First-principles data

At the PET-OMat-S (machine-learned potential) level, NiRh5 [P-6m2] shows a VRH shear modulus G of 83.81 GPa, a Young's modulus (Voigt–Reuss–Hill average) of 224.0 GPa, a second-order elastic constant C11 of 379.0 GPa, a second-order elastic constant C12 of 155.7 GPa, a second-order elastic constant C13 of 151.4 GPa and a second-order elastic constant C33 of 375.2 GPa.

At the DFT-PBEsol level, CdHg3Zn2Te6 [P3m1] (remark: without LO-TO splitting) shows a highest phonon wavenumber at q = 0 (without LO–TO splitting) of 182 cm-1.

At the DFT-r2SCAN level, SrSnWO6 [P312] shows a formation energy of -2.42 eV/atom.

According to DFT-PBEsol, ScTaN2 [P6_3/mmc] has a N(E) within ~0.2 eV of EF of 0.025 states/eV per atom.

At the DFT-PBEsol level, chalcostibite CuSbS2 [Pnma] (remark: without LO-TO splitting) shows a highest phonon wavenumber at q = 0 (without LO–TO splitting) of 343 cm-1. Experimentally, CuSbS2 (chalcostibite, Pnma) has a highest zone-centre phonon of 335 cm⁻¹ (film, Raman).

According to DFT-HSE06, Ag3NiCu2Sn2 [Amm2] has a computed E_gap of 0.00 eV.

According to r2SCAN+D3(BJ)-ATM+SOC, orthorhombic bismuth metasilicate [Cmc2_1] (uniaxial strain ∥ [100]: -1%) has a ΔE vs. the undeformed cell of 0.409 meV per atom and an applied uniaxial stress (σ > 0 for tension) of -0.953 GPa.

According to PET-OMat-S (machine-learned potential), TlPbI3 [R-3] has a lowest q = 0 optical phonon frequency ν_opt (minus sign if imaginary) of 20.92 cm-1.

According to DFT (LDA), SrCuIn2Ge [I4mm] has a volume of 21.6 Å3/atom.

According to DFT-r2SCAN, HfNbCu [P4/nmm] has a formation energy of -0.10 eV/atom.

At the DFT-r2SCAN level, Co4NiPtGa6 [I4/mmm] (P = 15 GPa) shows a lowest q = 0 optical phonon frequency ν_opt (minus sign if imaginary) of 85.78 cm-1.

At the DFT (LDA) level, PdIn [P6_3/mmc] shows a volume of 19.1 Å3/atom.

According to HSE06+BSE, HfTiO4 [P21/m] has a lowest direct exciton binding energy of 1.188 eV, a lowest bright exciton energy of 4.123 eV and an index of refraction n at a wavelength of 589 nm accounting for electron-hole attraction of 1.978. As measured, HfTiO4 (orthorhombic, Pbcn) has a refractive index of 2.08 (film, at 550 nm, as deposited, XPS Hf:Ti 0.48:0.52).

At the DFT-r2SCAN level, cesium lead bromide [I4/mcm] (+1.6% (110) biaxial strain, out-of-plane dimension fixed) shows a ΔE vs. the undeformed cell of 3.410 meV per atom and a mean in-plane normal stress in the tension-positive convention of 0.803 GPa.

According to OFR2, MgPt6Al [P4/mmm] has a volume of 14.8 Å3/atom.

At the DFT (LDA) level, BaIn2S2Se2 [Cccm] shows a computed E_gap of 1.85 eV.

At the HSE12 level, Mo3Rh5 [Amm2] shows a computed E_gap of 0.00 eV.

At the MS2 level, Ga2TeS [C2/m] shows a computed E_gap of 0.94 eV.

According to DFT-HSE06, Ga4AlP2Bi3 [R3m] (remark: doubtful: it includes the strain energy of another functional's geometry) has a formation energy of -0.13 eV/atom.

According to GAM, MgZrNi2 [P4/mmm] has a formation energy of -0.22 eV/atom.

At the DFT-r2SCAN level, Ba3NiO4 [R-3c] (uniaxial strain ∥ [11-20]: +1.2%) shows a magnetization M of 0.25 μB/atom.

According to DFT-PBEsol, Lu2Zn2Al4SiGe [Amm2] has a formation energy of -0.30 eV/atom.

At the DFT-PBEsol level, InSbTe4 [C2/m] shows a lattice parameter a of 13.39 Å, a b-axis length of 4.327 Å, a unit cell dimension c of 7.504 Å, a density ρ of 6.887 g/cc, an average distance from each atom to its closest neighbor of 3.012 Å and a cell angle beta (conventional cell) of 124.1 deg.

At the DFT-PBEsol level, AgRhS2 [R-3m] shows a formation energy of -0.39 eV/atom.